DFT results

[optPBE-vdW] Nb7Au [P4/mmm], at a pressure of 16 GPa: average volume per atom = 16.8 A^3/atom
[LAK] CaInGeH [P3m1]: average volume per atom = 21.6 A^3/atom
[optPBE-vdW] Sc2Ti4C3 [C2/m]: average volume per atom = 14.6 A^3/atom
[HISS] SnPbSi2CGe3 [Cm]: average volume per atom = 21.5 A^3/atom
[vdW-DF] ordered Sc0.25Al0.75N [R3m], (0001) biaxial strain, ε = -0.75%: average volume per atom = 11.7 A^3/atom
[DFT (LDA)] ordered ZnSe0.75Te0.25 [Cm]: average volume per atom = 23.2 A^3/atom
[rVV10] FeBe3 [P4/mmm] (remark: not the ground state): average volume per atom = 8.5 A^3/atom
[PET-OMat-S (machine-learned potential)] Na3Sr3Zn3Bi2As [Imm2]: average volume per atom = 28.8 A^3/atom
[HISS+SOC] TiSe [P-6m2]: average volume per atom = 16.5 A^3/atom [measured: TiSe (P63/mmc): volume 17.06 Å³/atom (diffraction)]
[optB88-vdW] tantalum digermanide (TaGe2) [I4/mmm]: average volume per atom = 17.0 A^3/atom [measured: TaGe2 (P6222): volume 15.79 Å³/atom (diffraction)]
[PET-OMAD-S (machine-learned potential)] CaHfZrIr2 [I-4m2]: average volume per atom = 21.7 A^3/atom
[SevenNet-0 (machine-learned potential)] MoNi5 [Cmmm]: average volume per atom = 11.5 A^3/atom
[DFT-HSE06] TiGe [Immm]: average volume per atom = 17.6 A^3/atom
[DFT-PBEsol] Hg4BeSe4Te [Imm2]: average volume per atom = 27.3 A^3/atom
[DFT-PBEsol] Sn3SSe2 [C2/m]: average volume per atom = 25.4 A^3/atom
[r2SCAN+rVV10] HfTaNi6 [P-6m2]: average volume per atom = 12.1 A^3/atom
[DFT-PBEsol] PtCuAl2 [I-4m2]: average volume per atom = 13.6 A^3/atom
[CHGNet 0.3.0 (machine-learned potential)] Heusler Co2MnSb: average volume per atom = 13.6 A^3/atom
[vdW-DF2] ZrVS3Te [P3m1]: average volume per atom = 24.8 A^3/atom
[HISS] titanium (Ti) [P6/mmm]: average volume per atom = 16.8 A^3/atom [measured: Ti (P63/mmc): volume 17.64 Å³/atom (diffraction)]
[DFT-r2SCAN] NbCrMo [Imma]: average volume per atom = 15.5 A^3/atom
[r2SCAN+rVV10] TiNbGaC [P-3m1]: average volume per atom = 13.9 A^3/atom
[r2SCAN+SOC] ordered Mg0.5Zn0.5Cu2 [F-43m]: average volume per atom = 13.4 A^3/atom
[DFT-r2SCAN] Zr2TiCu [P4/mmm], (100) biaxial strain, ε = +3%: average volume per atom = 19.4 A^3/atom